Simulation summary

Task: estimate the DFT-PBE result for a (1 0 0) slab of SiGe (space group Pmma) (4.0 Å slab, dangling bonds saturated with H).
Answer: calculated E_g (direct) 2.164 eV

Task: estimate the DFT-PBE result for a (0 1 0) slab of SnGeO4 (space group Cmmm) (film 13.3 angstroms in thickness).
Answer: calculated E_g (direct) 0.888 eV

Q: What does HSE06@PBE give for the (11-20) surface of GaAlO3 (space group R3c) (9.9 Å film)?
A: The calculated E_g (direct) is 3.787 eV.
When GaAlO3 (alloy, R-3c) is measured, the band gap is 6.45 eV (film, XPS energy-loss onset).

Task: estimate the HSE06@PBE result for a (1 1 0) slab of PbSnTe2 (space group P4/mmm) (film 19.4 angstroms in thickness).
Answer: calculated E_g (direct) 0.979 eV

Q: What does DFT-r2SCAN give for a (0 0 1) slab of stishovite (SiO2) (space group P4_2/mnm) (film 9.4 angstroms in thickness)?
A: The calculated E_g (direct) is 3.313 eV.
When bulk SiO2 (P42/mnm) is measured, the optical gap is 8.75 eV (single crystal, 290 K, optical absorption threshold).

Task: estimate the HSE03 result for thenardite (Na2SO4).
Answer: calculated E_g (direct) 6.766 eV

Q: What does DFT-HSE06 give for the (10-11) surface of TiO2 (space group P3221) (7.8 Å film)?
A: The calculated E_g (direct) is 5.217 eV.
Measurements on bulk TiO2 (anatase, I41/amd) find a smallest direct gap of 3.98 eV (experiment quoted from earlier work).

Task: estimate the optB86b-vdW result for Pd3P2S8 (space group P-3m1).
Answer: calculated E_g (direct) 1.542 eV

Task: estimate the revPBE+D3 result for GaAlN2 (space group Cm).
Answer: calculated E_g (direct) 2.920 eV

Q: What does PBE0@PBE give for a (11-20) slab of AgBiAsI (space group P3m1) (film 8.5 angstroms in thickness)?
A: The calculated E_g (direct) is 1.812 eV.

Q: What does rVV10 give for GeSb2Se2Te2 (space group R3m)?
A: The calculated E_g (direct) is 0.398 eV.

Q: What does DFT-PBE give for a (0 1 0) slab of Ta2O5 (space group Cmmm) (film 19.5 angstroms in thickness)?
A: The calculated E_g (direct) is 2.079 eV.
In experiments on bulk Ta2O5 (Amm2), the band gap is 4.0 eV (powder, diffuse reflectance).

Task: estimate the DFT-HSE06 result for a two-dimensional (2D) nanosheet of MoTe4Br (space group P-1) (2-layer stack).
Answer: calculated E_g (direct) 1.452 eV

Q: What does revPBE+D3(BJ) give for a two-dimensional (2D) nanosheet of 4H-SnS2 (5-layer stack)?
A: The calculated E_g (direct) is 1.345 eV.
Experiment gives bulk SnS2 (P-3m1) a smallest direct gap of 2.88 eV (optical measurement).

Q: What does vdW-DF-cx give for a (10-10) slab of InGaS3 (space group R32) (film 3.7 angstroms in thickness)?
A: The calculated E_g (direct) is 1.887 eV.
Experimentally, bulk InGaS3 (P61) has a band gap of 2.73 eV (imaging spectroscopic ellipsometry).

Q: What does rVV10 give for a (1 1 0) slab of PbSn4Se5 (space group I4/mmm) (film 12.0 angstroms in thickness)?
A: The calculated E_g (direct) is 0.435 eV.